We ran PBEsol on Sr2Ir (space group Fm-3m) and found that its ΔE_f is 0.0 eV/atom.
We ran PBEsol on TiTa2Ru3 (space group P4/mmm) and found that its ΔE_f is -0.4 eV/atom.
When SnGe4Se4Te (space group R3m) (+0.75% biaxial strain in the (0001) plane) is calculated with PBEsol, the strain energy is 0.796 meV per atom and the average in-plane stress (tensile positive) is 0.719 GPa.
When IrNiCuAl (space group F-43m) is calculated with PBEsol, the ρ(300 K) is 8 μΩ cm.
When AgCdAlS3 (space group Cm) is calculated with optB88-vdW+U, the computed minimum direct band gap is 0.880 eV.
We ran GAM on AgCNS (space group C2/c) (+1.5% shear strain between [010] and [100]) and found that its direction-averaged optical dielectric constant is 4.323 and its mean long-wavelength refractive index is 2.079.
When Ta2AlC MAX phase (space group P63/mmc) (+2.4% biaxial strain in the (10-10) plane) is calculated with HSE06, the D(E) averaged from about 0.2 eV below to about 0.2 eV above E_F is 0.278 states/eV per atom, the strain energy is 19.13 meV per atom and the average in-plane stress (tensile positive) is 8.901 GPa.
We ran PET-OMat-S (machine-learned potential) on Ni2PdSn (space group P63/mmc) and found that its elastic stiffness coefficient c44 is 25.63 GPa, its ν (Hill average) is 0.422, its longitudinal wave velocity of the polycrystalline aggregate is 4.268 km s⁻¹, its S-wave velocity of the polycrystalline material is 1.571 km s⁻¹ and its Debye characteristic temperature from elastic data is 216.2 K.
When Ca2SF2 (space group I4/mmm) is calculated with HSE06, the maximum zone-centre phonon frequency ω_max of the modelled cell is 417.7 cm^-1.
We ran LDA on Rh (rhodium) (space group Im-3m) and found that its computed band gap E_g is 0.0 eV. When Rh (phase not stated) is measured, the band gap is 0 eV (a metal, no gap).
We ran HSE06 on WMoSi4 (space group P4/nmm) and found that its D(E) averaged from about 0.4 eV below to about 0.4 eV above E_F is 0.055 states/eV per atom.
We ran SCAN on HfNbPd (space group P4/nmm) (on the lattice of HfNbAg) and found that its D(E) averaged from about 0.2 eV below to about 0.2 eV above E_F is 0.776 states/eV per atom.
When CaMgPtGaO6 (space group R3) is calculated with r²SCAN, the cell volume per atom is 11 Å3/atom.
When cesium silver bismuth bromide double perovskite (at 2 GPa) is calculated with LDA, the computed minimum direct band gap is 2.202 eV. Experiment gives Cs2AgBiBr6 (Fm-3m) a smallest direct gap of 2.5 eV (film, optical absorption).
We ran MACE-MPA-0 (machine-learned potential) on Ag5Sn (space group R32) and found that its elastic stiffness coefficient c44 is 18.46 GPa, its maximum zone-centre phonon frequency ω_max of the modelled cell is 133.2 cm^-1, its ν (Hill average) is 0.366, its longitudinal wave velocity of the polycrystalline aggregate is 3.057 km s⁻¹, its S-wave velocity of the polycrystalline material is 1.407 km s⁻¹ and its Debye characteristic temperature from elastic data is 177.0 K.
When CuZnIn (space group F-43m) is calculated with LDA, the D(E) averaged from about 0.2 eV below to about 0.2 eV above E_F is 0.315 states/eV per atom and the average band velocity magnitude at E_F is 13.12 10⁵ m/s.
We ran vdW-DF-cx on V3Mo2 (space group Fmmm) and found that its D(E) averaged from about 0.4 eV below to about 0.4 eV above E_F is 1.058 states/eV per atom.
We ran PBEsol on Sr3CaCu2 (space group P4/mmm) (remark: without LO-TO splitting) and found that its highest optical phonon frequency at Γ is 135 cm^-1.
When Al2S2ClBr (space group Cm) (+2.4% biaxial strain in the (010) plane) is calculated with HSE06+D3, the computed band gap E_g is 4.5 eV.
We ran r²SCAN on Ag2ZnPbTe4 (space group I-42m) (at 3 GPa) (remark: without LO-TO splitting) and found that its highest optical phonon frequency at Γ is 200 cm^-1.
We ran SCAN+rVV10 on Cu2CoGeSe4 (space group I-42m) (on the lattice of Cu2CoSnSe4) and found that its computed band gap E_g is 0.0 eV.
When CdZn3S2Te2 (space group R3m) is calculated with PET-OMAD-S+D3(BJ) (machine-learned potential), the elastic stiffness coefficient c44 is 12.50 GPa, the ν (Hill average) is 0.358, the longitudinal wave velocity of the polycrystalline aggregate is 3.927 km s⁻¹, the S-wave velocity of the polycrystalline material is 1.849 km s⁻¹ and the Debye characteristic temperature from elastic data is 215.1 K.
When Au2CuPS4 (space group I-4) is calculated with SCAN+rVV10, the directionally averaged hole effective mass (harmonic mean) is 0.688 m0.
We ran N12 on La8Se3S9 (space group Pm) and found that its cell volume per atom is 25 Å3/atom.